Calculated properties

r²SCAN+rVV10 predicts that the (0001) surface of SrGa2As2O7 (R32) (remark: about 2.0 eV more on a face of like energy) has a semilocal electron affinity of 0.03 eV and a semilocal ionisation energy of 4.49 eV.
r²SCAN gives the (10-12) surface of SrCuP (P63/mmc) an adsorption energy of whole CH4 in r2SCAN of -0.16 eV.
r²SCAN0 gives Sr8Zr7VO24 (P-1, triclinic) a volume of 13.4 Å³ per atom.
r²SCAN predicts that a (10-11) slab of Fe3AlC (R-3m, rhombohedral) has an adsorption energy of whole NH3 in r2SCAN of -0.90 eV.
r²SCAN gives NbIrZn (F-43m, cubic) a calculated band gap of 0.00 eV.
PET-OMat, by classical dynamics at 300 K predicts that NdPdP (P63/mmc) (temperature: 1200) has a linear thermal expansion at 300 K in dynamics under a universal potential of 13.3 10⁻⁶/K.
HSE06 gives FeNbTe3 (P21/m) a calculated band gap of 0.32 eV.
HSE06+D3 predicts that Cu3TaTeSe3 (R3m, rhombohedral) has a formation energy of -0.47 eV per atom.
r²SCAN predicts that MgAl2Se4 (R-3m, rhombohedral) has an electronic permittivity by r2SCAN of 5.39.
r²SCAN gives Ti6PdSn (Pm-3, cubic) (remark: the magnetic order is undecided) a largest atomic moment of 0.06 μB, a magnetisation of 0.04 T, a size of the spin polarisation at Fermi level of 7 % and a lead of parallel spins over the best other order of 0.0 meV per magnetic atom.
HSE06 gives HoTaO4 (P2/c) a volume of 12.1 Å³ per atom.
r²SCAN gives Zr2Fe3Si (P63/mmc) a net magnetic moment of 0.74 μB per atom.
r²SCAN gives TaS4 (P4/mcc, tetragonal) a shear modulus of 58 GPa and a Young's modulus of 140 GPa.
HSE06 gives Bi2Sn2Se5 (P-3m1, trigonal) a calculated least direct gap of 0.59 eV and a calculated band gap with spin-orbit coupling of 0.13 eV.
RPBE predicts that a (001) slab of Co5Si2B (I4/mcm, tetragonal) has an adsorption energy of O by RPBE of -0.168 eV.
r²SCAN+rVV10 predicts that AgAu2InSb2 (Cmcm, orthorhombic) has a formation energy of -0.03 eV per atom.
r²SCAN+rVV10, against HSE06's band edges predicts that a chromium atom occupying a tin lattice site (CrSn) in MgSnAsP (I2_12_12_1, orthorhombic) has a defect's donor level, below the conduction-band bottom of 1.71 eV, a defect's acceptor level, above the valence-band top of 1.09 eV and a defect's deepest level, from the nearer band edge of 0.62 eV.
r²SCAN gives Co6Ge2Si (Amm2) a shear modulus of 83 GPa and a Young's modulus of 218 GPa.
r²SCAN predicts that a neutral O vacancy in Sr5V3O13 (P63/m) has a change of the net moment by a vacancy of 0.00 μB.
RPBE gives the (20-21) surface of YAu4Zn6 (P-6m2) an adsorption energy of OH by RPBE of -1.15 eV, an adsorption energy of Cl by RPBE of -1.65 eV and an adsorption energy of Cl less that of OH by RPBE of -0.499 eV.
r²SCAN gives a (10-14) slab of Na5ICl4 (R-3m, rhombohedral) a surface energy of 0.25 J/m².
HSE06 predicts that orthorhombic KH2AsO4 has a calculated band gap of 6.15 eV.
r²SCAN gives Fe11Co5 (P4/mmm, tetragonal) an elongation of the equilibrium shape of 1, a flatness of the equilibrium shape of 1, a mean surface energy of the equilibrium shape of 2.77 J/m², a formation energy of a 5 nm particle of 0.091 eV per atom and a sphericity of the equilibrium shape of 0.97.
RPBE predicts that the (151) surface of Nb10C7 (C2/m) has an adsorption energy of H by RPBE of -0.967 eV.
r²SCAN, for its lowest face predicts that LaYCu3 (Cmcm, orthorhombic) has a surface energy of 0.62 J/m² and a work function of 2.59 eV.
learned potential, on a structure that it relaxed and DFT didn't predicts that a (112) slab of Hf2Ge (I4/mcm, tetragonal) has an adsorption energy of H by a learned potential, on a structure that it relaxed and DFT didn't of -1.21 eV, an adsorption energy of O by a learned potential, on a structure that it relaxed and DFT didn't of -3.07 eV and an adsorption energy of H less that of O by a learned potential, on a structure that it relaxed and DFT didn't of 1.86 eV.
r²SCAN0 gives anhydrite (CaSO4) (Cmcm, orthorhombic) a volume of 12.5 Å³ per atom. In experiments on it, the volume is 12.72 Å³/atom (diffraction).
r²SCAN gives InGaBi2 (I-42d, tetragonal) a volume of 35.2 Å³ per atom.
r²SCAN predicts that rock-salt ScC (Fm-3m, cubic) has a formation energy of -0.25 eV per atom.
r²SCAN predicts that a (100) slab of arsenopyrite-type FeAsSe (ISPIN = 1) has a surface energy of 0.96 J/m².
r²SCAN predicts that Hf3GaC (Pm-3m, cubic) has a bulk modulus of 156 GPa.
r²SCAN+rVV10 predicts that Mg2Ag5Sn (Pbam) has a volume of 18.1 Å³ per atom.